Task: estimate the DFT (PBE) result for trigonal Cs₂PtHg in P-3m1, No. 164.
Answer: calculated density 6.43 g cm⁻³, E_compound − E_competing phases -63 meV atom⁻¹, cohesive energy 1.99 eV/atom and N(EF) 0.32 per eV per atom

Q: What does hybrid DFT (HSE06) give for tetragonal AgLaOS in P4/nmm, No. 129?
A: The average volume per atom is 18.8 Å³ per atom.
Experimentally, it has a volume of 18.53 Å³/atom (diffraction).

Q: What does hybrid DFT (HSE06) give for orthorhombic Ag₂Se in Pbcm, No. 57?
A: The computed minimum direct energy gap is 1.73 eV.
Experiment gives Ag2Se (P212121) a band gap of 0.2 eV (polycrystal).

Task: estimate the PBE linear response result for cubic LuMnNi₄ in F-43m, No. 216 (transition: Curie).
Answer: Curie-Weiss temperature from linear response 349 K, linear-response magnon bandwidth W 40 meV and magnon stiffness (linear response) 166 meV Å²

Task: estimate the r2SCAN+rVV10 result for RbTbS2 in R-3m.
Answer: calculated density 4.71 g cm⁻³ and E_compound − E_competing phases -193 meV atom⁻¹

Q: What does DFT (r2SCAN) give for rhombohedral Ca₂AlSbO₆ in R3, No. 146?
A: The formation enthalpy is -2.76 eV/atom.

Task: estimate the a test of r2SCAN+rVV10's magnetic order (no splitting calculated) result for orthorhombic Na₄AgVCl₈ in Cmmm, No. 65.
Answer: average altermagnetic spin splitting (HSE06) 0.000 eV

Q: What does r2SCAN+U give for K4V2O7 in C2/m?
A: The calculated density is 2.72 g cm⁻³ and the E_compound − E_competing phases is -14 meV atom⁻¹.

Q: What does r2SCAN+rVV10 give for TiSnS3 in C2/m?
A: The average volume per atom is 22.4 Å³ per atom.

Q: What does r2SCAN+rVV10 give for trigonal NaSnC₈ in P-3m1, No. 164?
A: The average volume per atom is 13.9 Å³ per atom.

Task: estimate the HSEsol result for Cu2SnS3 in Cc.
Answer: average volume per atom 19.6 Å³ per atom
Experiment gives Cu2SnS3 (Cc) a volume of 20.11 Å³/atom (diffraction).

Task: estimate the DFT (r2SCAN) result for hexagonal LiLuPb in P6₃/mmc, No. 194.
Answer: formation enthalpy -0.56 eV/atom

Task: estimate the DFT (r2SCAN) result for orthorhombic Ir₂TaSi in Pnma, No. 62.
Answer: calculated density 16.69 g cm⁻³, E_compound − E_competing phases 127 meV atom⁻¹, cohesive energy 7.40 eV/atom and N(EF) 0.42 per eV per atom

Task: estimate the r2SCAN+rVV10 result for monoclinic Ba₃Mn₂O₅(OH)₂ in C2, No. 5.
Answer: average volume per atom 12.9 Å³ per atom

Task: estimate the hybrid DFT (HSE06) result for trigonal BaCa₂Br₆ in P-31m, No. 162.
Answer: computed minimum direct energy gap 5.96 eV

Q: What does DFT (PBEsol) give for tetragonal YFe₂Ge₂ in I4/mmm, No. 139?
A: The calculated density is 7.38 g cm⁻³ and the N(EF) is 0.57 per eV per atom.

Q: What does hybrid DFT (HSE06) give for orthorhombic KLiSiN₂ in Cccm, No. 66?
A: The formation enthalpy is -0.83 eV/atom.

Task: estimate the r2SCAN+U result for monoclinic LiMn₂(PO₄)₂ in C2, No. 5.
Answer: formation enthalpy -2.35 eV/atom

Q: What does DFT (r2SCAN) give for CaZr(BO3)2 in R-3c?
A: The formation enthalpy is -3.16 eV/atom.

Task: estimate the r2SCAN+rVV10 result for monoclinic Tl₂Cd₂Hf₃S₉ in C2/m, No. 12.
Answer: shear modulus of elasticity 30 GPa and E 78 GPa

Q: What does DFT (r2SCAN) give for cubic B₂O₃ in I2₁3, No. 199?
A: The average volume per atom is 15.5 Å³ per atom.
When B2O3 (P3121) is measured, the volume is 9.05 Å³/atom (diffraction).

Task: estimate the hybrid DFT (HSE06) result for AlVO4 in I41md.
Answer: computed minimum direct energy gap 2.09 eV

Q: What does DFT (r2SCAN) give for orthorhombic Ba₃Ti₂Tc₂O₁₁ in Cmm2, No. 35?
A: The max. atomic moment is 1.49 Bohr magnetons, the μ_0M_s is 0.00 T and the energy of the lowest non-ferromagnetic order relative to the ferromagnetic state is -394 meV per magnetic atom.

Task: estimate the DFT (r2SCAN) result for hexagonal LuRhAs in P-62m, No. 189.
Answer: magnetic moment 0.00 Bohr magnetons per atom